DFT results

1. spinel CdAl2O4, neutral aluminum-on-cadmium antisite, 28-atom cell, chemical potentials of the pure elements: GGA-PBEsol (remark: doubtful: it includes the strain energy of another functional's geometry) defect formation energy -1.90 eV
2. (100) Al2Ga3P5 surface (I-4m2), film 5.8 angstroms in thickness: GGA-PBE EA 5.02 eV
3. Al3InPAs3 (Amm2): GFN1-xTB (tight binding) volume 22.6 Å3/atom
4. (0001) ScCd3 surface (P6_3/mmc), film 9.6 angstroms in thickness: r2SCAN+rVV10 (remark: doubtful) density of states within about 0.2 eV of the Fermi energy 0.603 states/eV per atom
5. Y2C2IBr (Cm), two-dimensional structure, 1-layer-thick film: PBE+D3(BJ) E_form -1.13 eV atom⁻¹
6. KMgP (Cmme), substitutional calcium on the potassium site, -4.5% biaxial strain in the (110) plane (indexed on the ordered cell), 1 in 8: GGA-PBEsol calculated largest gap near EF 1.591 eV, calculated energy separation between the highest filled and lowest empty states 0.000 eV
7. InGaAl2O6 (Pm): HSEsol calculated bandgap energy 4.16 eV
8. Zr2Nb3CN4 (Cm): GGA-PBEsol length of lattice vector a 10.49 Å, b-axis lattice constant 3.157 Å, length of lattice vector c 7.762 Å
9. (110) Ti2HfCN2 surface (I4/mmm), film 8.9 angstroms in thickness: revPBE (remark: doubtful: it includes the strain energy of another functional's geometry) surface energy σ 1.15 J/m²
10. TiPt2S2Se4, two-dimensional structure: GFN1-xTB (tight binding) direction-averaged hole mass mh (harmonic mean) 0.778 m_0
11. GeTe, thin film exposing the (100) face, ~12 Å thick, outermost Ge replaced by Cd: LDA work function φ 4.87 eV
12. HfZrS4 (P2_1/m), two-dimensional structure, 2 layers thick: vdW-DF calculated minimum direct band gap 1.076 eV
13. (010) Zr2NbCN2 surface (Imm2), film 4.5 angstroms in thickness: LDA work function φ 3.11 eV
14. (001) rock-salt RbCl surface, film 16.3 angstroms in thickness: GGA-PBEsol EA 1.26 eV; vs observed: RbCl (Fm-3m): electron affinity 0.5 eV (film, photoelectric yield with synchrotron radiation)
15. (010) LaYSc2O6 surface (Cm), film 3.5 angstroms in thickness: TPSS EA 2.06 eV
16. ZrTiSi2 (Pmn2_1): GGA-PBE minimum optical phonon frequency ω_min at the Γ point (imaginary modes negative) 156.3 cm^-1
17. (11-20) Y2ScInN4 surface (R3m), film 5.0 angstroms in thickness: GGA-PBEsol average distance from each atom to its closest neighbor 2.145 Å, vertical distance between the film's topmost and bottommost nuclei 3.360 Å, minimum atomic pair distance r_min 1.979 Å
18. (100) BaZnPF surface (P4/nmm), film 8.3 angstroms in thickness: GGA-PBE surface energy σ 0.55 J/m²
19. (110) NaLiSiH6 surface (F-43m), film 7.5 angstroms in thickness: PBE+D3(BJ) EA 2.86 eV
20. HfZr2CN2 (I4mm), Ti substituting for Hf, 1 in 5: GGA-PBE substitutional energy 0.52 eV
21. (001) CaI2 surface (Pnnm), film 11.4 angstroms in thickness: GGA-PBE ionisation energy 5.99 eV
22. BiSbSeTe2 (P2/m), two-dimensional structure, 3 layers thick: PBE+D3 ionisation energy 4.93 eV
23. Zr2TiPdSi4 (Pm), substitutional germanium on the silicon site (next to 2 Pd, 5 Si, 2 Ti and 3 Zr), 25% Ge doping: AM05 density of states within about 0.4 eV of the Fermi energy 0.449 states/eV per atom
24. ScGeBiTe4 (R3m), two-dimensional structure, 1-layer-thick film: rev-vdW-DF2 (remark: doubtful) ionisation energy 5.95 eV
25. BP (P63/mmc), sheet, 3 layers: r2SCAN+rVV10 direction-averaged hole mass mh (harmonic mean) 0.183 m_0
26. (11-20) CoFe surface (R-3m), film 3.7 angstroms in thickness: GGA-PBEsol surface energy σ 2.75 J/m²
27. FeNi2 (I4/mmm), substitutional chromium on the iron site, 1 out of 9: GGA-PBEsol (remark: doubtful) density of states within about 0.4 eV of the Fermi energy 1.033 states/eV per atom, DOS spin polarization near EF -35.49 %, total magnetic moment per cell 26.81 μ_B, largest local magnetic moment (spin contribution) 2.476 μ_B
28. Mg4PBr5 (P-62m): r²SCAN volume 28.2 Å3/atom
29. MgLa2Ni2 (P4/mbm), neutral lanthanum vacancy, simulation box of 30 atoms: GGA-PBEsol average outward displacement of the defect's nearest neighbors 0.057 Å, maximum host-atom displacement 0.210 Å
30. (100) α-PbO2-type GeO2 surface (Pbcn), film 6.6 angstroms in thickness: PBE+D3 EA 6.52 eV
31. MnVO4 (Cmmm), substitutional platinum on the manganese site, 1 out of 4: LDA density of states within about 0.4 eV of the Fermi energy 0.476 states/eV per atom, DOS spin polarization near EF -29.38 %, largest local magnetic moment (spin contribution) 2.331 μ_B
32. BiTeCl (P6_3mc), two-dimensional structure, 2 layers thick: PBE+D3(BJ) average distance from each atom to its closest neighbor 2.967 Å, vertical height h between the lowest and highest atoms 9.704 Å, average spacing between neighboring layers 6.298 Å